Calculated properties

Zn5CdMgO7 (space group No. 160), at 5 GPa; r2SCAN; lattice constant a 3.222 Å; lattice constant c 56.18 Å; density 5.677 g/cm³; mean distance to the nearest neighbour 1.959 Å; shortest distance from Cd to its first shell of neighbours 2.138 Å; longest distance from Cd to its first shell of neighbours 2.180 Å
H4Pb2CuO4I2 (space group P4mm); PBEsol+SOC; net moment 0.08 μB per atom
NbPt2SSe5 (space group P3m1); rev-vdW-DF2; density of states within about 0.2 eV of the Fermi level 0.330 states/eV per atom
Ga6PAs5 (space group R3); r2SCAN; mean electron mass 0.10 electron masses
Pd2Se3 (space group R-3m); LDA; density of states within about 0.2 eV of the Fermi level 0.537 states/eV per atom
Cu2NiCoLa2Si4 (space group No. 99); rMS-RPBEl (remark: doubtful); density of states within about 0.2 eV of the Fermi level 0.517 states/eV per atom
C20H14N2 (space group No. 2), at 2 GPa; r2SCAN+D3(BJ); calculated band gap 2.04 eV
AlGaZnSe2TeS (space group No. 1); TPSSh; calculated smallest direct gap 2.254 eV
C8H6Te2 (space group No. 14); optB88-vdW (remark: doubtful); hole mass (harmonic mean over directions) 1.350 m_e
GaZnHf4N2 (space group No. 187), +3% uniaxial strain along [11-20]; PBEsol; density of states within about 0.2 eV of the Fermi level 0.303 states/eV per atom; energy relative to the unstrained cell 9.355 meV/atom; uniaxial stress, positive in tension 6.803 GPa
RuTiBr6 (space group No. 162), +0.5% biaxial strain in the (0001) plane; r2SCAN+rVV10; energy relative to the unstrained cell 0.039 meV/atom; mean in-plane stress, positive in tension 0.152 GPa
CuPtW2Nb4 (space group No. 166); HSE06; calculated band gap 0.00 eV
LuCo (space group Pm-3m); MS-PBEl; volume 17.3 Å³ per atom
Al2LaBaO6 (space group No. 123); MS-B86bl; density of states within about 0.2 eV of the Fermi level 0.728 states/eV per atom
La2SnI2 (space group R-3m); optPBE-vdW; hole mass (harmonic mean over directions) 0.751 m_e; shear modulus (Hill average) 10.99 GPa; Young's modulus (Hill average) 27.77 GPa; elastic constant C11 47.31 GPa; elastic constant C12 13.99 GPa
IrAu5 (space group C2/m); PBEsol; energy of formation 0.19 eV per atom
Fe3Sr2O5 (space group No. 65), on the lattice of Sr2Cu3O5; LDA; net moment 0.94 μB per atom
Cu2InCd3Mg2 (space group No. 21); PBEsol (remark: without LO-TO splitting); top optical phonon 263 cm⁻¹
BaSrYVO6 (space group I-4); r2SCAN (remark: doubtful); mean electron mass 1.14 electron masses
Al3Se2S (space group No. 12), Immm order; PET-MAD-S 1.6 (machine-learned potential); volume 18.7 Å³ per atom
tetragonal NbKO3, +5.4% shear strain between [110] and [001]; HSE06; calculated smallest direct gap 4.447 eV; energy relative to the unstrained cell 7.958 meV/atom; shear stress 4.370 GPa
CrTe2 (space group No. 58), +1% biaxial strain in the (001) plane; OFR2 (remark: not the ground state); net moment 0.00 μB per atom [experiment: unstrained CrTe2 (P-3m1): saturation moment per atom 0.5667 μB]
Sr2SiO4 (space group I4/mmm); WC (remark: without LO-TO splitting); top optical phonon 611 cm⁻¹
Sn2SiGe2 (space group R3m); LDA; calculated band gap 0.00 eV
akimotoite (MgSiO3), -3% biaxial strain in the (11-20) plane; HSE06; calculated smallest direct gap 8.645 eV; median energy of the optical transitions 16.10 eV; energy relative to the unstrained cell 23.93 meV/atom; mean in-plane stress, positive in tension -14.99 GPa [experiment: unstrained MgSiO3 (enstatite, Pbca): band gap 8.8 eV (300 K, normal-incidence specular reflectance)]
Al4Cu5 (space group No. 139), -3% uniaxial strain along [100]; MACE-MPA-0 (machine-learned potential); energy relative to the unstrained cell 5.020 meV/atom; uniaxial stress, positive in tension -4.299 GPa
Co2Ti5 (space group No. 15), -1% uniaxial strain along [010]; r2SCAN; longest distance from Co to its first shell of neighbours 2.928 Å
WSeBr2I2 (space group No. 1); r2SCAN+rVV10; volume 33.9 Å³ per atom
LiAlO2 (space group P63/mmc), at 4 GPa; HSE06; lattice constant a 2.835 Å; lattice constant c 10.83 Å; density 2.904 g/cm³; mean distance to the nearest neighbour 1.774 Å; shortest distance from O to its first shell of neighbours 1.729 Å; longest distance from O to its first shell of neighbours 1.907 Å [experiment: LiAlO2 (phase not stated) at ambient pressure: density 2.55 g/cm³]
AlIn5As6 (space group No. 156); r2SCAN; volume 27.5 Å³ per atom
Ru2CoAl3 (space group Cmmm); BEEF-vdW; density of states within about 0.2 eV of the Fermi level 0.748 states/eV per atom
SnV (space group No. 198), on the lattice of VGe; r2SCAN; mean distance to the nearest neighbour 2.487 Å; mean distance from the Sn site to its 13 nearest neighbours 2.779 Å